DFT results

Q: What does DFT-HSE06 give for AgInTe₂ (silver indium telluride) (Pca2₁, no. 29) (remark: doubtful: it includes the strain energy of another functional's geometry)?
A: The energy relative to the Pna21 ordering is 65.77 meV per atom.

Q: What does DFT-r2SCAN give for hexagonal FeGe (P6/mmm) (+1.6% uniaxial strain along [11-20])?
A: The net spin moment is 1.1 μB per atom.
When unstrained FeGe (B20, P213) is measured, the saturation moment per atom is 0.5 μB (bulk, field-saturated helimagnet).

Q: What does DFT-PBEsol give for UAs (P63/mmc) (started as wurtzite)?
A: The calculated Eg is 0.0 eV.
Measurements on UAs (Fm-3m) find a band gap of 0 eV (a metal, no gap).

Task: estimate the DFT-r2SCAN result for Ag₄CuZn₄ (I4/mmm, no. 139) (in the AuAg₄Zn₄ lattice).
Answer: DOS near EF (about ±0.2 eV) 0.288 states/eV per atom

Q: What does SevenNet-l3i5 (machine-learned potential) give for ordered Sn₀.₂Ge₀.₈Se (C2/m, no. 12) (remark: without LO-TO splitting)?
A: The highest phonon wavenumber at q = 0 (without LO–TO splitting) is 160 cm^-1.

Task: estimate the DFT-r2SCAN result for NiSiV (Pnma, no. 62) (strained +1.5% in shear between [001] and [100]).
Answer: ⟨dNN⟩ 2.330 Å, minimum first-shell distance around V 2.498 Å and longest V–neighbour distance in the first coordination sphere 3.247 Å

Task: estimate the DFT-HSE06 result for Co₆Ge₄Pt (P3m1, no. 156) (+1.5% (0001) biaxial strain) (remark: doubtful: this method may have relaxed the cell to another structure than the given one).
Answer: V/N 14 Å³/atom

Task: estimate the DFT-PBEsol result for AgAl₈Gd₂Ge₄Pt (C2/m, no. 12).
Answer: formation enthalpy -0.5 eV/atom

Task: estimate the DFT-PBEsol result for Mg₂TiO₄ (magnesium orthotitanate) (P3̄m1, no. 164).
Answer: calculated Eg^dir 4.380 eV

Task: estimate the TASK result for Fe₅Ga₂Si (I4/mmm, no. 139).
Answer: calculated Eg 0.0 eV

Q: What does DFT-PBEsol give for FeCo3Pt (P21/m) (-0.75% biaxial strain in the (001) plane)?
A: The net spin moment is 1.6 μB per atom.

Q: What does DFT-PBEsol give for Ba₂Ga₃Pd (Fmmm, no. 69)?
A: The DOS near EF (about ±0.4 eV) is 0.730 states/eV per atom.

Q: What does MACE-MPA-0 (machine-learned potential) give for Ga4Al3P3Sb4 (R3m)?
A: The V/N is 26 Å³/atom.

Q: What does HSE12s give for AgGa₂NaS₄ (I4̄2m, no. 121)?
A: The calculated Eg^dir is 2.521 eV.

Task: estimate the DFT-PBEsol result for SrCaMo2O8 (I-4) (remark: doubtful: two programs disagree under PBEsol).
Answer: imaginary part of the refractive index at 193 nm 0.783

Q: What does BLYP+D3(BJ) give for Bi₃Li₄SbSr₄ (I4mm, no. 107) (+0.75% [100] uniaxial strain) (remark: doubtful)?
A: The electron effective mass is 0.51 m_0.

Q: What does DFT-PBEsol give for MgO₅Sr₄ (I4/mmm, no. 139)?
A: The V/N is 16 Å³/atom.

Task: estimate the DFT-HSE06 result for corundum-type indium oxide (-4.5% [11̄00] uniaxial strain).
Answer: average lateral strain 1.656 %

Task: estimate the PET-OMat-S (machine-learned potential) result for Cd₂Pb₃S₃Se₂ (Imm2, no. 44).
Answer: formation enthalpy -0.5 eV/atom

Q: What does DFT-PBEsol give for CrH₆Na₃ (C2/m, no. 12) (-0.5% (001) biaxial strain)?
A: The calculated Eg is 1.8 eV.

Q: What does MVS give for Al₃Nb₂Ni (P6₃/mmc, no. 194)?
A: The DOS near EF (about ±0.4 eV) is 0.473 states/eV per atom.

Q: What does SOGGA11-X give for CsO₄OsRb (I4̄, no. 82)?
A: The calculated Eg is 4.5 eV.

Q: What does HISS give for ordered Mn₂Pd₄Mg₀.₅Zn₀.₅Bi (C2/m, no. 12)?
A: The DOS near EF (about ±0.4 eV) is 0.245 states/eV per atom, the near-EF spin polarization is -4.76 % and the largest local spin magnetic moment μ_spin is 4.584 μB.

Q: What does rev-vdW-DF2 give for CN₆O (Pnma, no. 62) (+1.5% (001) biaxial strain) (remark: doubtful: the pseudopotential, basis or grid may have caused an error)?
A: The V/N is 14 Å³/atom.
In the lab, unstrained CN6O (Pnma) shows a volume of 13.58 Å³/atom (150 K, diffraction).

Task: estimate the DFT-r2SCAN result for Cd3Hg3S4Te2 (P3m1).
Answer: formation enthalpy -0.4 eV/atom

Q: What does DFT-r2SCAN give for ordered In₀.₅Al₀.₅N (P4̄m2, no. 115) (external pressure of 2 GPa)?
A: The V/N is 13 Å³/atom.

Q: What does MACE-MPA-0 (machine-learned potential) give for Co₃Mo₄NiRh₈ (Cm, no. 8) (+1% (010) biaxial strain)?
A: The strain energy is 4.294 meV per atom and the ⟨σ∥⟩ (tension positive) is 4.927 GPa.

Task: estimate the DFT-HSE06 result for Cd₃S₃Se₂TeZn₃ (Cm, no. 8).
Answer: calculated Eg 1.7 eV

Task: estimate the TPSS result for Hf₂RuTi (P4/mmm, no. 123) (-1.5% (001) biaxial strain).
Answer: V/N 18 Å³/atom

Task: estimate the DFT-r2SCAN result for CoNiSi₂Ti₂ (R3m, no. 160) (biaxially strained by +3% in the (0001) plane, cell otherwise fixed) (remark: doubtful: the average over energy may be far from the value at the Fermi level itself, and can even change the other way).
Answer: DOS near EF (about ±0.2 eV) 0.681 states/eV per atom

Task: estimate the DFT-PBEsol result for Cu₃Pd₈ (C2/m, no. 12).
Answer: V/N 14 Å³/atom

Q: What does TASK give for C₃H₃BrN₂S₃ (P2₁/m, no. 11)?
A: The calculated Eg is 2.0 eV.